[r2SCAN] Ga2Al3NP4 (R3m): volume = 18.2 Å^3/atom
[MACE-MPA-0 (machine-learned potential)] Cs2GaInI6 (P4/mmm): volume = 44.8 Å^3/atom
[r2SCAN+D3(BJ)-ATM] C6HF5O (Cc): volume = 11.1 Å^3/atom; vs experiment: volume = 12.02 Å³/atom (292 K, diffraction)
[r2SCAN] Ti5AlC2 (P-6m2): volume = 14.1 Å^3/atom
[MACE-MPA-0 (machine-learned potential)] Ta3HfO8 (P2/c): volume = 10.6 Å^3/atom
[N12] Cu4Cd2Ge2SeSTe6 (Cm): volume = 26.3 Å^3/atom
[r2SCAN+SOC] SnHg3S4 (P-43m): volume = 27.6 Å^3/atom
[PBEsol] niobium monoarsenide (NbAs) (I4_1md): volume = 17.1 Å^3/atom; vs experiment: volume = 17.39 Å³/atom (diffraction)
[PBEsol] RuNiPtIn (F-43m): volume = 14.7 Å^3/atom
[PBEsol] KErS2 (P6_3/mmc): volume = 24.8 Å^3/atom; vs experiment: KErS2 (R-3m): volume = 25.17 Å³/atom (296 K, diffraction)
[BEEF-vdW] Ni3Al (Cmmm): volume = 11.5 Å^3/atom
[r2SCAN] Ni3PdPt4Ga4 (Cm): volume = 13.8 Å^3/atom
[PET-OMat-S (machine-learned potential)] Cu2ZnHfS4 (I-4): volume = 20.1 Å^3/atom
[LDA] SbBSe (R-3m): volume = 18.3 Å^3/atom
[PBEsol] Sn9Si2C (P3m1): volume = 28.6 Å^3/atom
[LDA] CuSnBi (I4mm): volume = 22.0 Å^3/atom
[PBEsol] Ba3In4O9 (R32): volume = 15.3 Å^3/atom
[PBEsol] Rh3Co (Pm-3m), +1.5% [110] uniaxial strain: volume = 13.0 Å^3/atom
[r2SCAN] AgAu4PdSn2 (Pm), ordered Pm structure with 67% unlike-atom pairs: volume = 18.8 Å^3/atom
[r2SCAN] Sr2WTiO6 (C2/m), -0.8% [100] uniaxial strain: volume = 12.3 Å^3/atom
[r2SCAN+D3(BJ)] C2H18CdN2O12S2 (P-1), at a pressure of 1 GPa: volume = 8.4 Å^3/atom; vs experiment: C2H18CdN2O12S2 (P-1) at ambient pressure: volume = 9.09 Å³/atom (293 K, diffraction)
[vdW-DF2] lanthanum metal (La) (Im-3m): volume = 41.4 Å^3/atom; vs experiment: La (Fm-3m): volume = 37.03 Å³/atom (diffraction)
[PBEsol] Ag3Cu3Sn2 (R3m): volume = 16.1 Å^3/atom
[r2SCAN] Zr5TaRu8Ga2 (P2/m), +2.4% equibiaxial strain in (100): volume = 16.6 Å^3/atom